1. PbSn5Se6 in C2/m: HISS mean atomic volume 27.2 Å^3/atom
2. rhombohedral VTaC₂ in R3̄m: HSE06 mean atomic volume 9.9 Å^3/atom
3. B3PAsSb in Imm2, at 3 GPa: PBEsol mean atomic volume 13.9 Å^3/atom
4. monoclinic Pb₃CdSe₄ in C2/m, under biaxial strain of -0.75% in the (010) plane: LDA mean atomic volume 26.2 Å^3/atom
5. CuNbAl2 in P4/mmm: LDA mean atomic volume 14.2 Å^3/atom
6. orthorhombic K₄SiGeP₄ in I222, uniaxial strain ε = -2% along [001]: PET-MAD-S 1.6+D3(BJ) (machine-learned potential) mean atomic volume 26.7 Å^3/atom
7. orthorhombic LiH₂I in Pmmn: r2SCAN+D3(BJ) mean atomic volume 20.3 Å^3/atom
8. orthorhombic Cu₂HgGeS₂Te₂ in Fmm2: PBEsol+D3(BJ) mean atomic volume 22.8 Å^3/atom
9. cubic Ca₃InO in Pm3̄m: LDA+U mean atomic volume 21.4 Å^3/atom
10. tetragonal Li₂Be₂PSb in P4mm: HSE06 mean atomic volume 15.3 Å^3/atom
11. tetragonal Cd₂HgZnTe₄ in P4̄m2: PBEsol mean atomic volume 32.6 Å^3/atom
12. Mg2SeTe in I-42d: vdW-DF mean atomic volume 31.8 Å^3/atom
13. WMoO6 in R3m: ωB97X mean atomic volume 14.2 Å^3/atom
14. B2 PdCu in Pm3̄m: r2SCAN mean atomic volume 13.3 Å^3/atom; vs experiment: volume = 13.34 Å³/atom (diffraction)
15. GeClBr in C2/m, at 1 GPa: rVV10 mean atomic volume 27.1 Å^3/atom
16. monoclinic TaWAl₂ in Pm: HSE03 mean atomic volume 15.9 Å^3/atom
17. tetragonal GaAl₄As₅ in I4̄m2: PET-OMAD-S (machine-learned potential) mean atomic volume 22.9 Å^3/atom
18. Mg2AgGaTe4 in I-42m: PBEsol mean atomic volume 31.6 Å^3/atom
19. orthorhombic CdHg₂Se₂Te in Imm2: r2SCAN mean atomic volume 31.3 Å^3/atom
20. trigonal Na₂PdC₂ in P3̄m1, uniaxial strain ε = -1.2% along [0001]: HSE06 mean atomic volume 18.1 Å^3/atom
21. rhombohedral Zr₂TiFe₃ in R3̄m: PBEsol mean atomic volume 14.6 Å^3/atom
22. hexagonal Hf₂Ti₂Al₃ in P6/mmm: HISS mean atomic volume 17.8 Å^3/atom
23. SiGe in P3m1, +3% biaxial strain in the (0001) plane: HSE06 mean atomic volume 22.5 Å^3/atom
24. trigonal Hf₂ZrCN₂ in P3m1: HSE06 mean atomic volume 12.0 Å^3/atom
25. MgMnSn in P4/nmm: r2SCAN mean atomic volume 21.0 Å^3/atom
26. SrAuSn2Si in I4mm: optB86b-vdW mean atomic volume 24.6 Å^3/atom
27. cubic perovskite BZO, uniaxial strain ε = -2% along [001]: r2SCAN mean atomic volume 14.7 Å^3/atom; vs experiment: unstrained BaZrO3 (Pm-3m): volume = 14.73 Å³/atom (diffraction)
28. orthorhombic Sn₂Sb₃As₃ in Fmm2: PET-MAD-S 1.6 (machine-learned potential) mean atomic volume 26.6 Å^3/atom
29. rhombohedral HfCoNiSi₃ in R3m: PBEsol mean atomic volume 14.3 Å^3/atom
30. SnCdTe2 in P3m1, +3% biaxial strain in the (0001) plane: r2SCAN+rVV10 mean atomic volume 37.7 Å^3/atom
31. trigonal Hf₂ZrSe₂Te₄ in P3m1: rVV10 mean atomic volume 29.6 Å^3/atom
32. L12 Ni₃Ge, uniaxial strain ε = +0.8% along [111]: r2SCAN+rVV10 mean atomic volume 10.9 Å^3/atom